Crystal; Space group; System; Method; Result; lab value
La2N2S; C2/c; -; r2SCAN; cell volume per atom 19.1 Å^3/atom; -
monoclinic Sr3P14; P21/c; -; r2SCAN's bands fitted to HSE06's (with spin-orbit coupling); electronic band gap used (HSE06 hybrid functional, spin-orbit effects included) 2.54 eV; -
tetragonal Al4Sb3P; I-42m; -; r2SCAN+rVV10; "shear modulus μ 36 GPa; E 91 GPa"; -
AgHg2GaS4; I-42m; -; HSE06; computed band gap Eg 1.17 eV; -
MgTe; F-43m; temperature: 300; Boltzmann equation in r2SCAN; "orientationally averaged κ_lat at 300 K from r2SCAN 18.08 W/m-K; lattice thermal conductivity along the least conductive direction at 300 K (BTE, r2SCAN) 18.08 W/m-K; max-to-min anisotropy ratio of the phonon thermal conductivity at 300 K from r²SCAN BTE calculations 1.00; mean phonon Γ/ω (r2SCAN, 300 K) 0.8 %; off-diagonal share of the lattice thermal conductivity at 300 K from r2SCAN Boltzmann transport 1.00 %"; -
orthorhombic Ru2MgP; Cmcm; -; r2SCAN; "density 7.49 g/cm³; E_compound − E_competing phases 14 meV per atom; atomisation energy per atom 4.93 eV per atom; DOS(EF) 0.43 per eV per atom"; -
ScRe2; P63/mmc; -; r2SCAN; cell volume per atom 17.1 Å^3/atom; volume 17.23 Å³/atom (diffraction)
(100)-oriented monoclinic Cr5ZnSe8 surface; C2/m; -; r2SCAN; surface energy per unit area 0.41 J/m^2; -
GaS2; P-1; -; r2SCAN+D4; "density 3.31 g/cm³; E_compound − E_competing phases 120 meV per atom"; -
monoclinic Ge2Te3; C2; -; r2SCAN; bulk elastic modulus 11 GPa; -
Sc3InS6; R3; -; r2SCAN; total magnetic moment per atom 0.00 Bohr magnetons per atom; -
ZnSe; P6222; (10-12) surface; r2SCAN+rVV10; ionization potential (IP) 5.99 eV; ZnSe (F-43m): ionisation energy 6.82 eV (vacuum-cleaved surface)
orthorhombic In2Au4Pd; Cmmm; -; r2SCAN, from the Fermi surface; average plasma frequency 5.80 eV; -
GdRu3B2; P6/mmm; -; r2SCAN; cell volume per atom 13.2 Å^3/atom; volume 13.17 Å³/atom (diffraction)
cubic InCdNa2; F-43m; -; r2SCAN; "density 4.72 g/cm³; E_compound − E_competing phases 1 meV per atom; atomisation energy per atom 1.60 eV per atom; DOS(EF) 0.35 per eV per atom"; -
rhombohedral Ca2AsI; R-3m; -; strained cells' levels (r2SCAN, without spin-orbit coupling); electron deformation potential 3.1 eV; -